First-principles data

1. Cs4TeS5 in No. 8: r2SCAN+rVV10 magnetic moment 0.0 Bohr magnetons per atom
2. Al3ZnCa2 in No. 166, wavelength: 633, thickness: 10: PBEsol, from the optical spectrum plasma frequency of the conduction electrons 5.97 eV
3. α-GeSe in Pnma: r2SCAN, of the electrons alone linear birefringence 0.208, index of refraction (n) 3.784 [measured: refractive index 4.25 (at 589 nm)]
4. InRhNbLi in No. 216: r2SCAN (remark: without LO-TO splitting) highest optical phonon frequency at Γ 409 cm⁻¹
5. BaNbTe3 in P63/mmc: r2SCAN bandwidth of hyperbolic dispersion 0.00 eV, chroma in the L*a*b* color space 12, CIE L* 60, colour coordinate a* 12, CIE 1976 colour parameter b* 0.00, minimum plasma frequency over polarization directions 2.02 eV
6. Ag3CsS2 in No. 12: r2SCAN+rVV10 magnetic moment 0.0 Bohr magnetons per atom
7. AlGaF6 in No. 74: r2SCAN, of the electrons alone, at long wavelengths linear birefringence 0.013, index of refraction (n) 1.330
8. Os2YbP2 in No. 139: r2SCAN crystallographic density Dx 13.00 g/cm³, ΔE vs. competing phases -50 meV per atom, atomization energy per atom 5.82 eV/atom, density of states at the Fermi level 0.46 per eV per atom
9. PbSnTe2 in R-3m: r2SCAN electronic contribution to the dielectric constant 33.40 [measured: Pb0.50Sn0.50Te (alloy, NaCl type, Fm-3m): electronic permittivity 35.3 (4.5e+20 carriers per cm³, 77 K, p-type, Drude fit, infrared reflectivity)]
10. AlCu3 in No. 139: r2SCAN magnetic moment 0.0 Bohr magnetons per atom
11. Pb2Bi2Se5 in P-3m1: r2SCAN+rVV10 heat of formation -0.5 eV/atom
12. InLi5B4 in No. 10: anisotropic Eliashberg theory in r2SCAN r2SCAN superconducting critical temperature from the anisotropic Eliashberg equations 33.0 K
13. chalcopyrite CuTlSe2: r2SCAN+rVV10 mean atomic volume 25 Å3/atom [measured: volume 24.81 Å³/atom (diffraction)]
14. Hg2Au3Sr in No. 191: r2SCAN magnetic moment 0.0 Bohr magnetons per atom
15. MgCsBr3 in No. 221: r2SCAN+rVV10 crystallographic density Dx 4.31 g/cm³, ΔE vs. competing phases 29 meV per atom, atomization energy per atom 3.29 eV/atom
16. LiCsS in No. 129: r2SCAN+rVV10 crystallographic density Dx 3.75 g/cm³, ΔE vs. competing phases -24 meV per atom, atomization energy per atom 3.24 eV/atom
17. AgBr in P63/mmc: r2SCAN (remark: without LO-TO splitting) highest optical phonon frequency at Γ 149 cm⁻¹ [measured: AgBr (Fm-3m): highest zone-centre phonon 79 cm⁻¹ (290 K, far-infrared reflection)]
18. Pt3TiSc2 in No. 164: PBEsol crystallographic density Dx 11.94 g/cm³, density of states at the Fermi level 0.88 per eV per atom
19. PbO in No. 198, temperature: 300: Boltzmann equation in r2SCAN average lattice thermal conductivity at room temperature (r2SCAN) 5.23 W/mK, worst-direction phonon thermal conductivity kph at room temperature (Boltzmann transport, r2SCAN) 5.23 W/mK, anisotropy factor κ_lat(max)/κ_lat(min) at room temperature from the BTE with the r2SCAN meta-GGA 1.00, average phonon linewidth-to-frequency ratio at room temperature from the Boltzmann transport equation with r2SCAN 1.4 %, fractional contribution of intermode tunnelling to κph at room temperature from the phonon Boltzmann equation in r2SCAN 2 % [measured: PbO (phase not stated): thermal conductivity 2.77 W/(m K) (ceramic, 311 K, bulk density 7.98 g/cm3, not fully dense)]
20. CuNi3La2P4 in No. 115: a learned potential, Reuss's bound at 300 K, on a structure that the potential relaxed and DFT didn't Reuss-averaged bulk modulus BR at room temperature (ML potential) 126.1 GPa
21. c-BAs, gap: HSE06, wavelength: 589, thickness: 500: an independent-particle absorption spectrum (r2SCAN, shifted to HSE06's gap) calculated absorption onset relative to the band gap 2.28 eV, refractive index at 589 nm 3.06, double refraction for 589 nm light 0.000 [measured: refractive index 3.04 (at 908 nm, Fabry-Perot interference)]
22. MAX-phase SnHf2N: r2SCAN+rVV10, from the optical spectrum plasma frequency of the conduction electrons 5.72 eV
23. Hg2SrO2 in No. 12: r2SCAN+rVV10 calculated band gap Eg 1.9 eV
24. Sn3Ir2Li3 in No. 160: r2SCAN crystallographic density Dx 9.65 g/cm³, atomization energy per atom 4.00 eV/atom, density of states at the Fermi level 0.37 per eV per atom
25. Au2PdLu in No. 123: r2SCAN magnetic moment 0.0 Bohr magnetons per atom
26. SnNa2GeF6 in No. 160: r2SCAN heat of formation -2.6 eV/atom
27. NbTe2 in No. 166: r2SCAN+rVV10 bandwidth of hyperbolic dispersion 0.14 eV, chroma in the L*a*b* color space 5, CIE L* 66, colour coordinate a* 4, CIE 1976 colour parameter b* 3, minimum plasma frequency over polarization directions 0.83 eV
28. Co2ThSi2 in No. 139: r2SCAN+rVV10 crystallographic density Dx 8.69 g/cm³, ΔE vs. competing phases -106 meV per atom, atomization energy per atom 5.94 eV/atom, density of states at the Fermi level 0.52 per eV per atom
29. Ac2SrTe2Se in No. 71: r2SCAN+rVV10 minimum plasma frequency over polarization directions 3.63 eV, solar absorptance of a flat surface 54 %, −ε1/ε2 at 633 nm 0.00, reflectance R at λ = 633 nm 14 %, luminous transmittance in daylight (200 nm film) 14 %, absolute reflectance anisotropy between polarizations at 633 nm 17 points
30. TlSrAs in No. 62: r2SCAN+rVV10 (remark: without LO-TO splitting) highest optical phonon frequency at Γ 162 cm⁻¹
31. BaSbO3 in No. 225: r2SCAN+rVV10, calibrated ¹²¹Sb isomer shift -2.12 mm/s
32. Ba2CrO4F2 in C2: HSE06 calculated Eg (direct) 4.51 eV